DFT results

SrCuBi intermetallic in I41md / HISS (remark: doubtful) / computed minimum direct band gap 0.536 eV
Pb2MgSnS4 in Pmm2, on the lattice of Pb2CdSnS4 / HSE06 / computed minimum direct band gap 0.202 eV
cesium silver rhodium chloride (Cs2AgRhCl6) in P-3m1, -2% biaxial strain parallel to (10-10) / DD-RSH-CAM+SOC / computed minimum direct band gap 4.980 eV
tin silicide (SnSi2) in C2/m / MGGAC / computed minimum direct band gap 1.240 eV
magnesium cadmium sulfide (MgCd5S6) in Cm, -1.2% biaxial strain parallel to (010) / r2SCAN+rVV10 / computed minimum direct band gap 1.852 eV
ZnCdSSe in Cm, -1% biaxial strain parallel to (001) / HSE06 / computed minimum direct band gap 2.134 eV; vs experimental value: Cd0.5Zn0.5S0.5Se0.5 (wurtzite, P63mc): band gap = 2.43 eV (film, 300 K, optical transmission)
Ga4S4TeSe in Imm2 / mTASK / computed minimum direct band gap 3.419 eV
half-Heusler NbIrSn, under biaxial strain of +1.6% in the (001) plane, other dimensions fixed / optB86b-vdW / computed minimum direct band gap 0.987 eV
SrInGeH in P3m1 / LDA (VWN) / computed minimum direct band gap 0.468 eV
calcium silver arsenide (CaAgAs) in P63mc / HSE06 / computed minimum direct band gap 0.507 eV
kawazulite (Bi2Te2Se), strained +3.6% in shear between [11-20] and [1-100] / HSE06+D3(BJ) / computed minimum direct band gap 0.301 eV / total energy per atom referenced to zero strain 4.309 meV per atom / shearing stress (τ) 1.250 GPa; vs experimental value: Bi2Te2Se (R-3m): band gap = 0.3 eV (n-type)
KHBr2 in C2/c / r2SCAN+D3(BJ)-ATM / computed minimum direct band gap 5.397 eV